Task: estimate the r²SCAN+D3(BJ) result for rhombohedral CaNS₃ (R3̄, No. 148).
Answer: volume 19 Å³/atom

Q: What does HSE06 give for tetragonal In₅RhHf (P4/mmm, No. 123) (at 2 GPa)?
A: The density of states within about 0.2 eV of the Fermi level is 0.298 states/eV per atom.

Task: estimate the HSE06+D3(BJ) result for orthorhombic GaInS₃ (Cmc2₁, No. 36) (+1.2% biaxial strain in the (010) plane).
Answer: calculated band gap 2.6 eV
In the lab, unstrained GaInS3 (P61) shows a band gap of 2.73 eV (imaging spectroscopic ellipsometry).

Task: estimate the r2SCAN result for orthorhombic Cl (Cmce, No. 64).
Answer: calculated smallest direct gap 3.081 eV

Task: estimate the r2SCAN result for CuIn4AlO8 (F-43m).
Answer: magnetic moment 0.0 μB/atom

Task: estimate the rev-vdW-DF2 result for orthorhombic GeS (Pnma, No. 62) (+5.4% shear strain between [100] and [010]).
Answer: calculated band gap 1.1 eV
Measurements on unstrained GeS (orthorhombic layered, Pnma) find a band gap of 1.69 eV (80 K, optical absorption).

Q: What does HSE12+SOC give for cubic YMg (Pm3̄m, No. 221) (on the lattice of MgLa)?
A: The bulk modulus is 26 GPa.
In experiments on unstrained YMg (Pm-3m), the bulk modulus is 42 GPa (Voigt average from measured stiffnesses).

Q: What does PET-OMat-S (machine-learned potential) give for Cd3SbCl3 (Pm)?
A: The formation energy is -0.8 eV/atom.

Q: What does rev-vdW-DF2 give for orthorhombic BiCu (Pmma, No. 51) (+2% biaxial strain in the (001) plane, other dimensions held)?
A: The energy relative to the unstrained cell is 7.803 meV/atom and the mean in-plane stress, positive in tension is 2.923 GPa.

Task: estimate the r2SCAN result for Co5PtCu (I4mm) (+2.25% shear strain between [110] and [001]).
Answer: magnetic moment 1.4 μB/atom

Task: estimate the MACE-MPA-0 (machine-learned potential) result for Ni3AgSn2Sb (Cm).
Answer: volume 18 Å³/atom

Q: What does PBEsol give for tetragonal Al₂NaLiSe₄ (I4̄2m, No. 121) (remark: without LO-TO splitting)?
A: The highest zone-center phonon is 413 cm-1.

Task: estimate the r2SCAN result for rhombohedral Al₄PtCoRh₂ (R3̄m, No. 166) (-2% biaxial strain in the (0001) plane).
Answer: magnetic moment 0.2 μB/atom

Task: estimate the r2SCAN result for orthorhombic Sn₆Mn (Cmcm, No. 63) (at 3 GPa).
Answer: volume 24 Å³/atom

Task: estimate the r2SCAN result for tetragonal ZnAu₅Ba (I4̄m2, No. 119).
Answer: density of states within about 0.2 eV of the Fermi level 0.346 states/eV per atom

Task: estimate the MACE-MPA-0 (machine-learned potential) result for ZrW2MoSi4 (C2/m) (remark: doubtful: it relaxed to a cell whose proportions differ from the given one's by over 8%; without LO-TO splitting).
Answer: highest zone-center phonon 410 cm-1